Compound	Space group	Case	lab value	Method	Remark	Result
Bi4 Br1 I3	Cm	-	-	PBE+D3(BJ)	doubtful	ε∞ (isotropic average) 10.65; orientationally averaged refractive index in the long-wavelength limit 3.264
Co2 Fe1	P-6m2	-	-	PBEsol	-	net magnetic moment μ 1.46 μ_B/atom
Nb1 Si4 Ti1 W2	Pmm2	neutral W vacancy (next to 6 Si, 4 Ti and 2 W), 32 atoms per supercell, pure elements as reference	-	PBEsol	-	energy of formation 1.64 eV
B27 titanium monosilicide	-	-	a = 6.55, b = 3.64, c = 4.99 Å (published cell of synthetic TiSi, on the paper's own axes)	PBE	-	lattice parameter along the a axis 6.536 Å; b 3.652 Å; lattice parameter c 5.010 Å